Computed values

At the r²SCAN+D3(BJ) level, a sheet of InCuTe$_2$ (P$\bar{4}$m2) (number of layers: 5) shows a calculated band gap of 0.38 eV. When bulk InCuTe2 (I-42d) is measured, the band gap is 0.95 eV.
According to HSE03, the (11$\bar{2}$0) face of ordered In$_{0.5}$Ga$_{0.5}$As (P3m1) (8.4 Å thick film) has a calculated band gap of 1.59 eV. As measured, In0.5Ga0.5As (alloy) has a band gap of 0.8 eV (polycrystal, 100 K, direct, n = 5e16 to 2.5e18 cm-3, photoconductivity).
At the LDA level, the (100) face of WTaO$_4$ (Cmmm) (10.5 Å thick film) shows a calculated band gap of 0.00 eV.
According to r²SCAN+D4, the (100) face of ordered Mg$_{0.2}$Zn$_{0.8}$S (Imm2) (7.6 Å thick film) has a calculated band gap of 3.20 eV.
According to optB88-vdW, Hf$_3$WS$_5$Se$_3$ (Pm) has a calculated band gap of 0.00 eV.
At the HSEsol level, the (100) surface of rutile SnO2 (P42/mnm) (7.1 Å film) shows a calculated band gap of 2.97 eV. In the lab, bulk SnO2 (rutile, P42/mnm) shows a band gap of 3.8 eV (powder, UV-vis-NIR diffuse reflectance).
At the PBEsol+D3 level, the (0001) face of SnCu$_3$ (P6$_3$/mmc) (6.5 Å thick film) shows a calculated band gap of 0.00 eV. Experimentally, bulk SnCu3 (phase not stated) has a band gap of 0 eV (a metal, no gap).
According to PBEsol0, GaInCd$_2$Sc$_2$C$_4$ (I$\bar{4}$2m) has a calculated band gap of 1.71 eV.
According to PBE0@PBE, the (11$\bar{2}$0) face of ordered In$_{0.5}$Al$_{0.5}$N (P3m1) (6.6 Å thick film) has a calculated band gap of 2.91 eV. In experiments on In0.5Al0.5N (alloy, wurtzite, P63mc), the optical gap is 2.56 eV (film, sputtered on sapphire, degenerate n-type 10^20-10^21 cm-3, Burstein-Moss shifted).
According to r2SCAN, the (11$\bar{2}$0) face of B$_2$NP (R3m) (7.2 Å thick film) has a calculated band gap of 0.53 eV.
At the PW91 level, a sheet of MoSeTe shows a calculated band gap of 1.26 eV.
According to LDA, MnFeP2S6 (C2) has a calculated band gap of 0.00 eV.
According to PBE+D3(BJ), the (111) face of δ′-Al$_3$Li (11.6 Å thick film) has a calculated band gap of 0.00 eV.
At the HSE06 level, M'-type TaYO$_4$ shows a calculated band gap of 5.64 eV. Measurements on it find an optical gap of 5.1 eV (at an unstated temperature, from absorption and luminescence, on a powder).
At the PBE level, the (010) surface of C54 TiGe2 (Fddd) (4.3 Å film) shows a calculated band gap of 0.00 eV. When bulk TiGe2 (Fddd) is measured, the band gap is 0 eV (metallic, no gap).
According to LDA, the (110) face of B1 CaSe (6.3 Å thick film) has a calculated band gap of 0.92 eV. When bulk CaSe (NaCl type, Fm-3m) is measured, the band gap is 3.85 eV (single crystal, 2 K, indirect, X conduction band to Gamma valence band).